DFT results

When ordered Ti0.5Hf0.5Mn2 (space group P-3m1) is calculated with SevenNet-0 (machine-learned potential), the Hill-averaged shear modulus GH is 32.18 GPa, the Hill Young's modulus EH is 91.20 GPa, the C11 is 247.6 GPa, the C12 is 168.0 GPa, the C13 is 152.7 GPa and the C33 is 215.4 GPa. When TaMn4Mo5 (space group P4/mmm) is calculated with PET-OMat-S (machine-learned potential), the Hill-averaged shear modulus GH is 60.01 GPa, the Hill Young's modulus EH is 161.4 GPa, the C11 is 238.8 GPa, the C12 is 150.4 GPa, the C13 is 130.3 GPa and the C33 is 264.5 GPa. We ran PET-OMat-S (machine-learned potential) on Au2SmGe2 (space group I4/mmm) and found that its Hill-averaged shear modulus GH is 21.97 GPa, its Hill Young's modulus EH is 60.96 GPa, its C11 is 117.2 GPa, its C12 is 63.18 GPa, its C13 is 81.40 GPa and its C33 is 132.7 GPa. We ran PET-OMat-S (machine-learned potential) on Al2NiS4 (space group C2/m) (remark: not the ground state) and found that its Hill-averaged shear modulus GH is 34.62 GPa, its Hill Young's modulus EH is 90.57 GPa, its Poisson's ratio (Hill) is 0.308, its longitudinal acoustic velocity (polycrystalline average) is 6.048 km/s, its transverse elastic wave velocity in the polycrystal is 3.185 km/s and its θD from the mean sound velocity is 414.4 K. We ran PET-OMAD-S (machine-learned potential) on SnIn2C (space group P63/mmc) and found that its Hill-averaged shear modulus GH is 28.99 GPa, its Hill Young's modulus EH is 76.26 GPa, its C11 is 130.6 GPa, its C12 is 47.50 GPa, its C13 is 39.02 GPa and its C33 is 110.1 GPa. We ran PET-OMat-S (machine-learned potential) on AlTi4SiC2 (space group P-6m2) and found that its Hill-averaged shear modulus GH is 113.0 GPa, its Hill Young's modulus EH is 270.2 GPa, its C11 is 289.4 GPa, its C12 is 79.74 GPa, its C13 is 67.48 GPa and its C33 is 322.3 GPa. When CaBi2TiO6 (space group R3) is calculated with SevenNet-0 (machine-learned potential), the Hill-averaged shear modulus GH is 29.13 GPa, the Hill Young's modulus EH is 77.09 GPa, the C11 is 147.7 GPa, the C12 is 94.43 GPa, the C13 is 34.74 GPa and the C33 is 85.65 GPa. We ran MACE-MPA-0 (machine-learned potential) on NbBiBa2O6 (space group C2/m) and found that its Hill-averaged shear modulus GH is 29.83 GPa, its Hill Young's modulus EH is 82.94 GPa, its Poisson's ratio (Hill) is 0.390, its longitudinal acoustic velocity (polycrystalline average) is 4.934 km/s, its transverse elastic wave velocity in the polycrystal is 2.094 km/s and its θD from the mean sound velocity is 277.3 K. When PbTe2 (space group Pa-3) is calculated with r2SCAN, the Hill-averaged shear modulus GH is 7.38 GPa, the Hill Young's modulus EH is 20.60 GPa, the C11 is 48.31 GPa, the C12 is 24.80 GPa and the C44 is 5.36 GPa. We ran PET-OMAD-S (machine-learned potential) on C15 W2Hf (space group Fd-3m) and found that its Hill-averaged shear modulus GH is 81.19 GPa, its Hill Young's modulus EH is 216.3 GPa, its C11 is 309.2 GPa, its C12 is 167.2 GPa, its C44 is 88.76 GPa and its Poisson's ratio (Hill) is 0.332. We ran PBEsol on rock-salt BaO (space group Fm-3m) and found that its Hill-averaged shear modulus GH is 38.50 GPa, its Hill Young's modulus EH is 99.20 GPa, its C11 is 138.2 GPa, its C12 is 48.14 GPa and its C44 is 34.68 GPa. Experiment gives it a shear modulus of 35.4 GPa, a C11 of 122 GPa (cubic, single crystal, 298 K), a C12 of 48.1 GPa (single crystal, 293 K, ultrasonic) and a C44 of 35.5 GPa (single crystal, 293 K, ultrasonic). When InCdKCl6 (space group P312) (in the RbCdInCl6 lattice) is calculated with PET-MAD-S 1.6+D3(BJ) (machine-learned potential), the Hill-averaged shear modulus GH is 6.79 GPa, the Hill Young's modulus EH is 17.46 GPa, the C11 is 33.75 GPa, the C12 is 15.95 GPa, the C13 is 7.80 GPa and the C33 is 12.19 GPa. We ran PET-OMat-S (machine-learned potential) on CuFe2CoNi (space group P4mm) and found that its Hill-averaged shear modulus GH is 53.74 GPa, its Hill Young's modulus EH is 143.8 GPa, its C11 is 244.6 GPa, its C12 is 54.41 GPa, its C13 is 137.1 GPa and its C33 is 194.5 GPa. When ordered Zn0.5Cd0.5Sb4 (space group P-1) is calculated with PET-MAD-S 1.6 (machine-learned potential), the Hill-averaged shear modulus GH is 11.65 GPa, the Hill Young's modulus EH is 30.78 GPa, the Poisson's ratio (Hill) is 0.321, the longitudinal acoustic velocity (polycrystalline average) is 2.693 km/s, the transverse elastic wave velocity in the polycrystal is 1.383 km/s and the θD from the mean sound velocity is 146.2 K. We ran PET-OMat-S (machine-learned potential) on CuZnAs (space group P63mc) and found that its Hill-averaged shear modulus GH is 25.06 GPa, its Hill Young's modulus EH is 67.11 GPa, its C11 is 145.2 GPa, its C12 is 67.18 GPa, its C13 is 38.82 GPa and its C33 is 82.69 GPa. When Zn3CuS4 (space group P-43m) is calculated with SevenNet-0 (machine-learned potential), the Hill-averaged shear modulus GH is 25.48 GPa, the Hill Young's modulus EH is 68.58 GPa, the C11 is 93.71 GPa, the C12 is 64.28 GPa, the C44 is 36.81 GPa and the Poisson's ratio (Hill) is 0.346. When HgCd3SSe3 (space group P3m1) is calculated with PBEsol, the Hill-averaged shear modulus GH is 14.73 GPa, the Hill Young's modulus EH is 40.48 GPa, the C11 is 74.26 GPa, the C12 is 46.42 GPa, the C13 is 38.89 GPa and the C33 is 85.30 GPa. We ran MACE-MPA-0 (machine-learned potential) on CdSn2Pb2S5 (space group R3m) and found that its Hill-averaged shear modulus GH is 18.13 GPa, its Hill Young's modulus EH is 48.59 GPa, its C11 is 71.08 GPa, its C12 is 42.18 GPa, its C13 is 40.12 GPa and its C33 is 68.68 GPa. We ran SevenNet-0 (machine-learned potential) on HfMgF6 (space group P-31c) and found that its Hill-averaged shear modulus GH is 33.40 GPa, its Hill Young's modulus EH is 74.27 GPa, its C11 is 59.63 GPa, its C12 is 6.32 GPa, its C13 is 18.21 GPa and its C33 is 94.32 GPa. We ran PET-OMat-S (machine-learned potential) on Y3TiSn2N2 (space group P3m1) and found that its Hill-averaged shear modulus GH is 59.22 GPa, its Hill Young's modulus EH is 147.5 GPa, its C11 is 168.1 GPa, its C12 is 57.49 GPa, its C13 is 57.96 GPa and its C33 is 186.5 GPa. When Nb8TaZr3 (space group R3m) is calculated with SevenNet-0 (machine-learned potential), the Hill-averaged shear modulus GH is 23.65 GPa, the Hill Young's modulus EH is 66.97 GPa, the C11 is 165.5 GPa, the C12 is 119.5 GPa, the C13 is 114.6 GPa and the C33 is 164.3 GPa. We ran SevenNet-0 (machine-learned potential) on LiSeO2F (space group P21/m) (remark: doubtful: it relaxed to a cell whose proportions differ from the given one's by over 8%) and found that its Hill-averaged shear modulus GH is 5.09 GPa, its Hill Young's modulus EH is 12.96 GPa, its Poisson's ratio (Hill) is 0.273, its longitudinal acoustic velocity (polycrystalline average) is 2.338 km/s, its transverse elastic wave velocity in the polycrystal is 1.307 km/s and its θD from the mean sound velocity is 174.7 K. We ran SevenNet-0 (machine-learned potential) on IrNi2Mn3Si6 (space group C2/m) and found that its Hill-averaged shear modulus GH is 31.26 GPa, its Hill Young's modulus EH is 88.74 GPa, its Poisson's ratio (Hill) is 0.419, its longitudinal acoustic velocity (polycrystalline average) is 5.405 km/s, its transverse elastic wave velocity in the polycrystal is 2.014 km/s and its θD from the mean sound velocity is 301.1 K. We ran PET-OMat-S (machine-learned potential) on Sr2IrPtSi2 (space group P-4m2) and found that its Hill-averaged shear modulus GH is 36.02 GPa, its Hill Young's modulus EH is 90.54 GPa, its C11 is 141.7 GPa, its C12 is 45.29 GPa, its C13 is 35.76 GPa and its C33 is 73.50 GPa.